Calculated properties

Fe3Ir (R-3m) / r²SCAN / largest atomic magnetic moment: 3.01 Bohr magnetons / spontaneous magnetization: 2.16 T / abs((N_↑ − N_↓)/(N_↑ + N_↓)) at E_F: 20 % / min(E_non-FM) − E_FM: 140.2 meV per magnetic atom
Hg₂B₂O₅ (P2₁/m) / r2SCAN+rVV10 / formation energy: -1.6 eV per atom
ilmenite-type MgGeO3 (R-3) / G0W0 from r2SCAN, before the exciton / theoretical E_g (G0W0, no excitonic correction): 6.98 eV
TlCl (Cmcm) / HSE06+D3 / theoretical electronic band gap: 3.1 eV [measured: TlCl (CsCl structure, Pm-3m): band gap = 3.25 eV (4.2 K, indirect, X6+ to R6-)]
Ni3CoO4 (Pm-3m) / r2SCAN+U+rVV10 / net spin moment: 0.0 μ_B/atom
TlBS2 (Cc) / GGA-PBE / net spin moment: 0.0 μ_B/atom
V₃Ba₂O₉ (P2₁) / r2SCAN+U / volume: 15 Å³/atom [measured: volume = 14.70 Å³/atom (diffraction)]
PtCe (Cmcm) / GGA-PBE / volumetric mass density: 11.75 g/cm^3 / cohesive energy: 6.02 eV per atom / N(E_F): 2.79 per eV per atom
FeMn₂O₆ (P4₂/mnm) / r2SCAN+U / volume: 9 Å³/atom
NaZrS2 (R-3m) / r²SCAN / net spin moment: 0.0 μ_B/atom
NbOBrF₂ (Pc) / r2SCAN+rVV10 / theoretical difference between the minimum direct gap and the fundamental band gap of the freestanding monolayer: 0.12 eV / depth of the highest occupied state below the vacuum level in an isolated layer: 8.06 eV / vacuum level difference across the freestanding monolayer: 0.56 eV / theoretical band gap increase from bulk to freestanding monolayer: 0.00 eV / net magnetic moment per unit area of a freestanding monolayer: 0 μB per nm²
GaNi₅Ca₃ (C2/c) / r²SCAN / volume: 16 Å³/atom